DFT results

Calculations on Hf4Ru (I4/m) with PBEsol yield a K$_{0}$ of 133 GPa.
With LDA, we obtain for LiYSe2 (R-3m) a volume per atom of 21.6 Å^3/atom.
With r2SCAN, we obtain for RhTeS$_{2}$ (C2/m, no. 12) a lattice constant a of 6.196 Å, a lattice constant b of 3.565 Å, a lattice parameter c of 7.918 Å, a density ρ of 5.776 g cm⁻³, an average distance from each atom to its closest neighbor of 2.445 Å and a lattice parameter β (conventional cell) of 104.4 °.
Calculations on HfScSi (Ima2, no. 46) with PBEsol yield a Debye temperature from elastic constants of 375.6 K.
Calculations on V$_{4}$W (I4/m, no. 87) with r2SCAN yield a density ρ of 9.344 g cm⁻³, an average distance from each atom to its closest neighbor of 2.600 Å, a lattice constant a of 6.747 Å, a lattice parameter c of 3.027 Å and a V-site bond length averaged over the 14 nearest neighbours of 2.788 Å.
Calculations on Sc$_{2}$PdAg (Fm$\bar{3}$m, no. 225) with HSE06 yield a calculated energy gap of 0.00 eV.
With HSE06, we obtain for MgPb$_{2}$SSe$_{2}$ (P$\bar{3}$m1, no. 164) a calculated direct band gap of 1.150 eV.
Calculations on Mg$_{4}$PdIn (I422, no. 97) with PET-OMat-S (machine-learned potential) yield a formation energy of -0.27 eV atom⁻¹.
Calculations on InSn (Pm-3m) with r2SCAN+SOC yield a volume per atom of 26.9 Å^3/atom.
With B1WC, we obtain for trigonal GST147 (-0.75% uniaxial strain along [11-20]) (remark: doubtful) a calculated direct band gap of 0.786 eV.
With PBEsol, we obtain for CaNbOsGa (F$\bar{4}$3m, no. 216) (remark: doubtful) a static dielectric constant κ of 59.4.
With HSE06, we obtain for MgHg2Zn3Te6 (P3m1) (-3.6% uniaxial strain along [0001]) a lattice constant a of 4.517 Å, a lattice parameter c of 21.30 Å, a density ρ of 6.123 g cm⁻³, an average distance from each atom to its closest neighbor of 2.693 Å, a min. Hg–1NN distance of 2.786 Å and a longest Hg bond length in the first coordination shell of 2.792 Å.
Calculations on CrVO4-type aluminum orthophosphate with LDA yield a calculated energy gap of 5.17 eV. Experiment gives AlPO4 (phase not stated) an optical gap of 8.1 eV.
Calculations on NbVS$_{3}$Te (P3m1, no. 156) with rVV10+SOC yield a DOS within ~0.2 eV of E$_{F}$ of 0.607 states/eV per atom, a maximum atom-resolved spin moment of 0.760 μ_B and a maximum on-site orbital magnetic moment (absolute value) of 0.009 μ_B.
With PBEsol, we obtain for CsErS$_{2}$ (R$\bar{3}$m, no. 166) a frequency of the lowest Γ-point optical mode (negative values denote imaginary frequencies) of 56.54 1/cm.
Calculations on Ni$_{3}$CuPt$_{2}$ (C2/m, no. 12) with PBEsol yield a formation energy of -0.01 eV atom⁻¹.
With WC, we obtain for RbAuC$_{2}$ (P4/mmm, no. 123) (-1.5% uniaxial strain along [001]) a ΔE vs. the undeformed cell of 7.948 meV per atom and an applied uniaxial stress (σ > 0 for tension) of -6.808 GPa.
Calculations on Ba$_{3}$Sn$_{2}$O$_{7}$ (Cmmm, no. 65) (+1% biaxial strain in the (001) plane) with PBEsol yield a static dielectric constant κ of 28.6.
With LDA, we obtain for TiNbCo$_{10}$ (C2/m, no. 12) (remark: doubtful: it includes the strain energy of another functional's geometry) a mixing enthalpy with respect to Cmmm TiCo$_{5}$ and Cmmm NbCo$_{5}$ of -0.053 meV per atom.
With HSE06, we obtain for BaMgPdZn (Cm) a volume per atom of 27.0 Å^3/atom.
Calculations on InAl$_{3}$Bi$_{4}$ (Cm, no. 8) with r2SCAN (remark: without LO-TO splitting) yield a highest optical phonon frequency at Γ of 291 1/cm.
With OFR2, we obtain for In$_{4}$I$_{2}$BrCl (Cm, no. 8) (remark: doubtful: it includes the strain energy of another functional's geometry) a formation energy of -0.68 eV atom⁻¹.
Calculations on hexagonal tungsten silicide (+1% biaxial strain in the (10-10) plane) with r2SCAN+D3(BJ) yield a volume per atom of 13.4 Å^3/atom. Experiment gives unstrained WSi2 (I4/mmm) a volume of 13.48 Å³/atom (diffraction).
With PBEsol, we obtain for MgInGaTe$_{2}$S$_{2}$ (P1, no. 1) a conduction-band effective mass of 0.17 m_0.